Compound	Symmetry	Case	measured	Theory	Remark	Result
MnS₂	P4₂/mnm	-	MnS2 (Pa-3): band gap 2.0 eV (approximate value quoted from Zhou et al.)	r2SCAN+SOC	-	theoretical energy band gap 0.0 eV
Cr₂InC	P6₃/mmc	lattice fixed to that of V₂InC	-	GGA-PBEsol	-	theoretical energy band gap 0.0 eV
ThCr₂Ge₂	I4/mmm	at 2.5 GPa	-	GGA-PBEsol	-	ΔV/V -1.951 %
C₂Cl₄N₃P	Cmcm	at 2 GPa	-	HSE06+D3	-	first-shell P bond distance (max.) 1.607 Å; ΔV/V -13.46 %
Be₂Zn₃S₃Te₂	R3m	under +3.6% shear between [0001] and [11̄00]	-	GGA-PBEsol	-	average electron effective mass 0.20 m₀
Ni2Pd2GeSi	P4/mmm	-	-	WC	doubtful: it includes the strain energy of another functional's geometry	E_form -0.4 eV per atom
NiPS₃	C2/m	uniaxial strain ε = +2% along [100]	-	DFT-LDA	doubtful: the gap is so narrow that the bands may be inverted	average electron effective mass 1.22 m₀
C₆H₁₂N₃OP	R3m	-	-	r2SCAN+D3(BJ)	-	average electron effective mass 1.04 m₀
Nb₂RuIrO₈	Imm2	-	-	HSE	-	theoretical energy band gap 1.4 eV
Mo₂O₂ICl₇	P1	-1.5% (100) biaxial strain	-	r2SCAN+rVV10	doubtful	orientationally averaged effective hole mass (harmonic average) 2.510 m₀
Ce₂Pt₄ZnPb₃	P4̄m2	-	-	PBEsol+SOC	-	magnetic moment per atom 0.1 μ_B/atom
Ti₃CrB₄	R3̄m	-	-	GGA-PBEsol	-	E_form -0.3 eV per atom